Calculated properties

According to r2SCAN, a substitutional Te impurity at the Cl site in KO2Cl (Cmcm, orthorhombic) (1 in 8) (remark: doubtful) has a calculated widest band gap in the vicinity of the Fermi level of 1.299 eV.
At the RS-DDH level, a substitutional Zn impurity at the Cu site (site 2 of 2) in VCu3S2Te2 (Cmm2, orthorhombic) (1 in 12) shows a calculated widest band gap in the vicinity of the Fermi level of 0.446 eV, a calculated energy separation between the highest filled and lowest empty states of 0.446 eV, a total magnetization of the cell of 1 μ_B and a highest spin moment of any atom of 0.722 μ_B.
According to PBEsol, Ir5Ti4Sc(101) (P4/mmm, tetragonal) (8.7 Å film) (remark: doubtful) has a density of states within about 0.2 eV of the Fermi energy of 0.749 states/eV per atom.
At the LAK level, a substitutional I impurity at the S site in HgMgS2 (R-3m, rhombohedral) (1 in 14) shows a calculated widest band gap in the vicinity of the Fermi level of 1.430 eV and a calculated energy separation between the highest filled and lowest empty states of 0.000 eV.
At the r2SCAN level, Hg2Mg2Te3Se (Pm, monoclinic) shows a conduction-band effective mass of 0.11 mₑ.
At the r2SCAN level, a substitutional Sb impurity at the Cd site (site 1 of 3) in Cd3Mg2Te5 (Cm, monoclinic) (1 in 9) shows a cell parameter a of 15.32 Å, a b of 4.644 Å, a lattice parameter c of 11.36 Å, an average distance from the impurity site to the 4 nearest atoms of 3.109 Å and a relative change in volume per atom of 1.405 %.
According to HSEsol, Cu3AsS4 (P-43m) (remark: doubtful: the average over energy may be far from the value at the Fermi level itself, and can even change the other way) has a density of states within about 0.4 eV of the Fermi energy of 0.125 states/eV per atom.
At the HISS level, a (110) film of LaO (about 10 Å thick, with Lu for the outermost La) shows a calculated electronic band gap of 0.0 eV.
According to optB88-vdW, FeCaSbO5 (C2/c, monoclinic) has a highest spin moment of any atom of 3.854 μ_B.
According to r2SCAN, a neutral H interstitial defect in BiScS2 (P1, triclinic) (32-atom cell) (remark: doubtful: a reported test of magnetic order or of stability may not show what is said of it) has a largest host-atom relaxation distance of 2.230 Å.
At the MACE-MPA-0 (machine-learned potential) level, the (10-10) surface of YGa3Al2 (P-3m1) (7.8 Å film) shows a specific surface energy of 0.9 J m⁻².
According to r2SCAN, SnZrMg2O6 (R3, rhombohedral) has a cell parameter a of 5.260 Å and a lattice parameter c of 14.18 Å.
At the HISS level, a substitutional Ti impurity at the Sn site in SnPd2 (Pnma, orthorhombic) (1 in 8) shows a density of states within about 0.4 eV of the Fermi energy of 0.298 states/eV per atom.
According to rev-vdW-DF2, a two-dimensional structure of NpO2F2 (R-3m, rhombohedral) (2 layers) has a highest spin moment of any atom of 1.089 μ_B.
According to HSE06, a substitutional P impurity at the O site (next to 1 Ru) in layered perovskite RuSr2O4 (I4/mmm, tetragonal) (1 in 20) has a density of states within about 0.4 eV of the Fermi energy of 0.242 states/eV per atom.
According to r2SCAN, Ca3PBr2Cl (P4/mmm, tetragonal) has an E_f of -2.2 eV/atom.
At the OFR2 level, neutral antisite Ni on the Cu sublattice (site 1 of 2) in In2Cu2NiRhZr2 (P-4m2, tetragonal) (32-atom cell) shows a density of states within about 0.4 eV of the Fermi energy of 0.590 states/eV per atom.
According to HSE06, GaAlAg2Cl2Br6 (P1, triclinic) (remark: doubtful: the cell may not be fully relaxed) has a cell volume per atom of 35 A^3/atom.
According to r2SCAN, a neutral Zn self-interstitial in Zn3Sr4Ge (Pmm2, orthorhombic) (32-atom cell, from the pure elements) has an E_form of 0.5 eV.
According to MACE-MPA-0 (machine-learned potential), GaLiSi2O6 clinopyroxene (C2/c, monoclinic) has a cell volume per atom of 11 A^3/atom. As measured, GaLiSi2O6 (C2/c) has a volume of 10.13 Å³/atom (323 K, diffraction).
According to r2SCAN, the neutral Mn vacancy (next to 4 Co and 4 Mn) in InCoMn2 (F-43m, cubic) (32-atom cell) (remark: doubtful: the run may have ended in a false, metastable or unconverged electronic or spin state) has a density of states within about 0.4 eV of the Fermi energy of 0.710 states/eV per atom, a near-E_F spin polarization of -28.28 %, a total magnetization of the cell of 14.14 μ_B and a highest spin moment of any atom of 4.073 μ_B.
According to r2SCAN, Al8RhRu3 (Immm, orthorhombic) has a cell volume per atom of 14 A^3/atom.
According to r2SCAN, Ni3W4 (Cm, monoclinic) has a cell volume per atom of 14 A^3/atom.
At the r2SCAN level, Pd3Pt(11-20) (P-6m2, hexagonal) (4.1 Å film) shows a specific surface energy of 1.9 J m⁻².